How well do first-principles methods describe Sr3GaP3 (Cmce)?

Volume: calculated: r2SCANh 26.69 Å³/atom; r²SCAN 26.77 Å³/atom; r2SCAN+rVV10 26.44 Å³/atom | lab: 26.57 Å³/atom (200 K, diffraction)